Crystal & Symmetry & System & Method & Remark & Highest phonon wavenumber at q = 0 (without LO–TO splitting) [cm-1] & measured \\
\hline
orthorhombic Ga1 Si1 Ti1 & Cmcm & - & SevenNet-0 (machine-learned potential) & without LO-TO splitting & 317 & - \\
rhombohedral In2 N5 Sc2 Y1 & R3m & - & PET-OMat-S (machine-learned potential) & without LO-TO splitting & 605 & - \\
rhombohedral zirconium disulfide & R-3m & - & rVV10 & without LO-TO splitting & 311 & ZrS2 (P-3m1): highest zone-centre phonon 335 cm⁻¹ (Raman at room temperature) \\
Pb2CdSnTe4 & P4mm & -2.4% biaxial strain in the (110) plane & r2SCAN & without LO-TO splitting & 132 & - \\
cubic Ni1 Pt7 & Fm-3m & +2% (001) biaxial strain, out-of-plane dimension fixed & MEAM (force field) & without LO-TO splitting & 181 & - \\
orthorhombic I3 K1 Sr1 & Cmcm & - & r2SCAN & without LO-TO splitting & 134 & - \\
tetragonal Co1 Cu1 Sn4 & P4/mmm & - & HSE06 & without LO-TO splitting & 189 & - \\
rhombohedral O11 Ta2 W2 & R-3m & - & MACE-MPA-0+D3(BJ) (machine-learned potential) & without LO-TO splitting & 989 & - \\
orthorhombic Ba2 K1 O5 Sb1 & Immm & fixed KBa$_{2}$BiO$_{5}$ cell & PBEsol & without LO-TO splitting & 567 & - \\
cubic germanium tetrafluoride & I-43m & under 1 GPa & MACE-MPA-0+D3(BJ) (machine-learned potential) & without LO-TO splitting & 686 & - \\
orthorhombic ordered Ta$_{0.5}$Nb$_{0.5}$Bi & Pmm2 & - & HSE06 & without LO-TO splitting & 217 & - \\
tetragonal ordered In$_{0.5}$Ga$_{0.5}$S & I4/mcm & - & PBEsol & without LO-TO splitting & 387 & - \\